Bi<sub>7</sub>O<sub>32</sub>PbV<sub>8</sub> (space group P1) by r²SCAN => V/N 13.3 Å³ per atom
LiZr2Ta2C3O2 (space group P3m1) by r²SCAN => V/N 11.7 Å³ per atom
cubic perovskite AgF<sub>3</sub>Ni by r²SCAN => V/N 12.2 Å³ per atom
Be<sub>2</sub>Nb<sub>3</sub> (space group P4/mbm) by r²SCAN => V/N 14.2 Å³ per atom
BGe<sub>15</sub>Nb<sub>31</sub>V (space group P1) by r²SCAN => V/N 16.8 Å³ per atom
Be<sub>2</sub>H<sub>6</sub>Mg (space group Ibam) by r²SCAN => V/N 9.6 Å³ per atom
IrNi<sub>13</sub>O<sub>14</sub> (space group R-3) by r2SCAN+U => V/N 9.3 Å³ per atom
ScTaAl2 (space group I4/mmm) by r²SCAN => V/N 17.5 Å³ per atom
GaH<sub>3</sub>Rb (space group P-1) by r²SCAN => V/N 18.1 Å³ per atom
Er9Zr2Co2Ni6Bi11 (space group C2) by r2SCAN+rVV10 => V/N 22.9 Å³ per atom
InO<sub>6</sub>Sc<sub>3</sub> (space group Ia-3) by r²SCAN => V/N 12.2 Å³ per atom
BHfSn (space group P-3m1) by r²SCAN => V/N 16.3 Å³ per atom
BaHf<sub>6</sub>S<sub>24</sub>Sb<sub>4</sub>Ta<sub>2</sub> (space group P1) by r²SCAN => V/N 25.7 Å³ per atom
ordered Ga<sub>0.5</sub>Al<sub>0.5</sub>Sb (space group I-42d) by HSE06 => V/N 29.1 Å³ per atom
HgLi<sub>2</sub>S<sub>2</sub> (space group Pna2<sub>1</sub>) by r2SCAN+rVV10 => V/N 19.4 Å³ per atom
Al<sub>3</sub>Co<sub>2</sub>HY<sub>3</sub> (space group Amm2) by r2SCAN+rVV10 => V/N 18.2 Å³ per atom
Be3Se2S (space group Imm2) by r2SCAN+rVV10 => V/N 16.1 Å³ per atom
Al<sub>7</sub>Ca<sub>2</sub>Gd<sub>4</sub>NO<sub>23</sub>Si<sub>3</sub> (space group C2) by r²SCAN => V/N 10.9 Å³ per atom
As<sub>4</sub>BeSi<sub>2</sub>Zn (space group P222<sub>1</sub>) by r²SCAN => V/N 20.2 Å³ per atom
ZnZr(PO4)2 (space group I-4m2) by r²SCAN => V/N 10.5 Å³ per atom
Ba3GaTe4Br (space group I4/mcm) by PBEsol => V/N 34.3 Å³ per atom
Mg<sub>3</sub>N<sub>4</sub>W (space group Pmn2<sub>1</sub>) by r2SCAN+rVV10 => V/N 12.8 Å³ per atom
kyanite (Al2SiO5) (space group P-1) by r²SCAN => V/N 9.2 Å³ per atom; vs expt.: volume 9.17 Å³/atom (diffraction)
Ba2GeSiBN (space group Imm2) by r2SCAN+rVV10 => V/N 24.6 Å³ per atom
Li8Zr7N12 (space group C2/m) by r²SCAN => V/N 10.8 Å³ per atom
ordered Sn<sub>0.875</sub>Ge<sub>0.125</sub>O<sub>2</sub> (space group Immm) by r²SCAN => V/N 11.7 Å³ per atom
HfO<sub>8</sub>Pb<sub>3</sub> (space group C2/c) by HSE06 => V/N 13.2 Å³ per atom
GeSSe (space group Pmmn) by r²SCAN => V/N 25.0 Å³ per atom
C<sub>6</sub>Ir<sub>2</sub>Ti<sub>7</sub> (space group R-3m) by r²SCAN => V/N 11.2 Å³ per atom
NaLuTe2 (space group R-3m) by r2SCAN+rVV10 => V/N 30.0 Å³ per atom
ZrTi8O6 (space group P2/m) by r²SCAN => V/N 12.4 Å³ per atom
BaO<sub>6</sub>RbTaZr (space group Cmcm) by r²SCAN => V/N 15.1 Å³ per atom